Computed values

| compound | symmetry | system | functional | volume [Å³/atom] | measured |
|---|---|---|---|---|---|
| monoclinic In₃S₄ | C2/m | - | OFR2 | 22.7 | In3S4 (Fd-3m): volume 22.02 Å³/atom (diffraction) |
| trigonal LiRhSe₂ | P3̄m1 | pressure: 8 GPa | PET-OMAD-S (machine-learned potential) | 15.6 | - |
| tetragonal YTiPt₂ | P4/mmm | - | PET-OMAD-S (machine-learned potential) | 18.0 | - |
| cubic ZrRuCoGe | F4̄3m | - | DFT (r2SCAN) | 14.7 | - |